Simulation summary

Q: What does DFT-LDA give for NiPt3Te4 (R3m)?
A: The atomic volume is 21.5 Å^3/atom.

Task: estimate the PET-OMAD-S+D3(BJ) (machine-learned potential) result for ordered InGa0.5Al0.5O3 (Cm) (+0.8% uniaxial strain parallel to [010]).
Answer: atomic volume 11.4 Å^3/atom

Q: What does GGA-PBEsol give for BiAlO4 (P3121)?
A: The atomic volume is 15.3 Å^3/atom.

Q: What does GGA-PBE give for ordered GaP0.875Sb0.125 (Cm) (+4.5% uniaxial strain parallel to [010])?
A: The atomic volume is 22.4 Å^3/atom.

Q: What does Tersoff (force field) give for SiGe (Pm) (-1% uniaxial strain along [001])?
A: The atomic volume is 21.2 Å^3/atom.

Q: What does PET-MAD-S 1.6 (machine-learned potential) give for PtIrSi2 (P21/m) (biaxial ε_∥ = +0.75%, (100) plane)?
A: The atomic volume is 14.9 Å^3/atom.

Task: estimate the GGA-PBEsol result for Sn3P4 (P63/m).
Answer: atomic volume 29.3 Å^3/atom

Task: estimate the MACE-MPA-0 (machine-learned potential) result for Ru2LaKO6 (P4/mmm).
Answer: atomic volume 12.8 Å^3/atom

Task: estimate the GGA-PBEsol result for SnS2 (Fd-3m) (-1.6% uniaxial strain parallel to [111]).
Answer: atomic volume 22.9 Å^3/atom

In experiments on unstrained Te (P3121), the volume is 33.94 Å³/atom (diffraction).
Task: estimate the PBEsol+D3 result for trigonal Te (P3221) (-0.8% uniaxial strain parallel to [11-20]).
Answer: atomic volume 31.0 Å^3/atom

Q: What does r²SCAN give for NiH (Fm-3m)?
A: The atomic volume is 6.2 Å^3/atom.

Q: What does r²SCAN give for ordered Zn2Ge0.5Si0.5O4 (P3m1)?
A: The atomic volume is 11.0 Å^3/atom.

In experiments on BaS (Fm-3m), the volume is 32.58 Å³/atom (diffraction).
Q: What does r²SCAN give for BaS (P63/mmc) (starting model isostructural with NiAs)?
A: The atomic volume is 33.3 Å^3/atom.

Experimentally, unstrained MnCrO4 (Cmcm) has a volume of 12.84 Å³/atom (298 K, diffraction).
Q: What does GGA-PBE give for MnCrO4 (Cmmm) (+2.4% uniaxial strain parallel to [001])?
A: The atomic volume is 9.6 Å^3/atom.

Q: What does GGA-PBEsol give for ZrMoN2 (P-6m2) (+0.5% biaxial strain in the (0001) plane)?
A: The atomic volume is 12.7 Å^3/atom.

Task: estimate the GGA-PBE result for TiSiO4 (Cmmm) (-2.25% uniaxial strain along [100]).
Answer: atomic volume 9.2 Å^3/atom